| formula | space group | system | functional | remark | result | expt. |
|---|---|---|---|---|---|---|
| iron(II) sulfide | P4/nmm | ultrathin sheet, 1 ML | MACE-MPA-0 (machine-learned potential) | doubtful: it includes the strain energy of another functional's geometry | formation energy from the elements -0.5 eV per atom | - |
| PbSi2Ge3 | P3m1 | As-on-Ge substitution (next to 1 Pb and 3 Si), +0.75% biaxial strain in the (0001) plane (cubic {111}), 1 in 12 substituted | rVV10 | - | density of states within about 0.4 eV of the Fermi energy 0.272 states/eV per atom | - |
| PdZnAl4 | I422 | (100) surface, 6.2 Å film | DFT (LDA) | - | calculated band gap 0.0 eV | - |
| α-germanium monosulfide | - | ultrathin sheet, 5 layers thick | DFT (LDA) | doubtful | cleavage energy Ecl 0.5 J/m^2 | - |
| aluminum antimonide(110) | F-43m | film thickness 8.7 Å | HSEsol | - | electron affinity χ 4.1 eV | electron affinity = 3.65 eV (single crystal, (110) face, photoelectric threshold minus gap) |
| ZrTiTe4 | P2/m | - | PBE+D3(BJ) | - | lattice parameter a 6.418 angstrom; unit-cell parameter b 3.774 angstrom; cell parameter along the c axis 6.575 angstrom; D_calc 6.772 g/cm^3; mean nearest-neighbour distance 2.788 angstrom; interaxial angle β in the conventional cell 90.19 ° | c = 6.55 Å (X-ray diffraction, on the paper's own axes) |
| high-temperature barium germanate(001) | - | film thickness 12.8 Å | LAK | - | calculated direct band gap 4.165 eV | - |
| Ge5Si3 | P3m1 | neutral vacancy on the Si sublattice (site 2 of 3), 32-atom supercell, Si-rich conditions | MACE-MPA-0 (machine-learned potential) | - | E_f 1.9 eV | - |
| tantalum pentoxide | Pbam | - | DFT-r2SCAN | - | lattice parameter a 5.635 angstrom; unit-cell parameter b 12.03 angstrom; cell parameter along the c axis 3.569 angstrom | - |
| lithium niobite (LiNbO2) | - | neutral vacancy on the Nb sublattice, 32-atom simulation cell, with respect to the elemental phases | MACE-MPA-0+D3(BJ) (machine-learned potential) | - | E_f 2.2 eV | - |
| Al6N3As2P | P31m | - | DFT (LDA) | - | mean atomic volume 15 Å³/atom | - |
| CaMnBi2 | P4/nmm | (100) surface, 4.5 Å film | DFT-PBEsol | not the ground state; doubtful | DOS spin polarization near EF -35.62 % | - |
| SnSSe | - | neutral Se on the Sn site in a sheet, +2.4% equibiaxial in-plane strain on a 36-atom cell, with the pure elements as reservoirs | DFT-PBEsol | - | E_f 1.7 eV | - |
| In2Ga2AlAs5 | R3m | neutral Al-on-As antisite (next to 1 Al and 3 In), 40-atom cell | DFT-HSE06 | doubtful | M_tot per cell 0.500 μ_B; maximum atom-resolved spin moment 0.059 μ_B | - |
| LaRhGe3(100) | I4mm | film thickness 8.8 Å | MS2 | - | calculated band gap 0.0 eV | bulk LaRhGe3 (I4mm): band gap = 0 eV (a metal, no gap) |
| IrCoAl2 | P4/mmm | neutral Ir on the Co site, 32 atoms per supercell | DFT-PBEsol | - | density of states within about 0.4 eV of the Fermi energy 0.299 states/eV per atom; DOS spin polarization near EF 12.04 %; M_tot per cell 1.557 μ_B; maximum atom-resolved spin moment 0.285 μ_B | - |